First-principles data

## CoNiSi$_{4}$ [P4/mmm], (1 0 1) facet, 12.3 Å thick
LDA results
vacuum work function: 5.02 eV

## PdPb$_{2}$ [I4/mcm], (1 0 1) facet, 11.1 Å thick
PBEsol results
vacuum work function: 4.08 eV

## gamma-TiCu, (0 0 1) facet, 5.8 Å thick
LDA results
vacuum work function: 4.33 eV

## trigonal tellurium, (0001) facet, 13.9 Å thick
LDA results
vacuum work function: 4.80 eV
lab value: Te (P3121): work function = 4.95 eV

## MoReS$_{4}$ [Pmma], two-dimensional (2D) nanosheet, 2-layer-thick film
LDA results
vacuum work function: 4.67 eV

## W$_{3}$Ge$_{2}$Si$_{4}$ [Fmm2], (0 1 0) facet, 20.8 Å thick
PBE results
vacuum work function: 4.32 eV

## hcp Ru [P63/mmc], (10-10) surface, 14.1 Å film
PBE results
vacuum work function: 4.79 eV
lab value: work function = 4.6 eV (single crystal, (10-10) face, recommended from several methods)

## WMo$_{2}$Ge$_{4}$Si$_{2}$ [C2/m], (0 0 1) facet, 6.2 Å thick
PBEsol results
vacuum work function: 4.53 eV

## manganese diselenide, film, in (001) orientation,, thickness ~9 Å, Te replacing the outermost Se atoms
PBEsol results
vacuum work function: 4.59 eV

## CoCu [Pmmn], (0 0 1) facet, 20.1 Å thick
PBEsol results
vacuum work function: 4.47 eV

## VSnSe$_{4}$ [P2/m], two-dimensional (2D) nanosheet, 2-layer-thick film
PBE+D3(BJ) results
vacuum work function: 5.42 eV

## D022-TiGa3 [I4/mmm], (100) surface, 7.6 Å film
r²SCAN results
vacuum work function: 4.45 eV

## NbMo$_{2}$ [P-3m1], (10-10) facet, 15.5 Å thick
r²SCAN results
vacuum work function: 3.95 eV

## CrFe4 [C2/m], (100) surface, 5.7 Å film
PBEsol results
vacuum work function: 4.14 eV

## In$_{2}$SbBi [P4mm], two-dimensional (2D) nanosheet, 2-layer-thick film
PBE+D3(BJ) results
remark: doubtful
vacuum work function: 4.10 eV

## MgTaN$_{2}$, film, in (110) orientation,, thickness ≈ 9 Å, indexed as {100} in the underlying cubic cell
PBEsol results
remark: doubtful
vacuum work function: 2.79 eV

## CaHfO$_{2}$Te [I4mm], (1 0 0) facet, 5.7 Å thick
PBE results
vacuum work function: 3.28 eV

## Si$_{2}$CGe [R3m], (11-20) facet, 5.0 Å thick
PBE results
vacuum work function: 4.83 eV

## TiMo$_{2}$ [Fmmm], (0 1 0) facet, 11.4 Å thick
LDA results
vacuum work function: 4.93 eV

## NiAs-type chromium antimonide [P6$_{3}$/mmc], (10-10) facet, 13.9 Å thick
r²SCAN results
vacuum work function: 5.04 eV

## α-scandium, (0001) facet, 5.1 Å thick
PBE results
vacuum work function: 3.40 eV
lab value: Sc (P63/mmc): work function = 3.5 eV

## NiBi$_{2}$ [C2/m], (0 0 1) facet, 10.9 Å thick
PBEsol results
vacuum work function: 4.08 eV

## TiSi [Cmmm], (100) surface, 10.8 Å film
r²SCAN results
vacuum work function: 3.86 eV

## O3-type sodium cobalt oxide, (11-20) facet, 7.3 Å thick
revPBE results
vacuum work function: 2.91 eV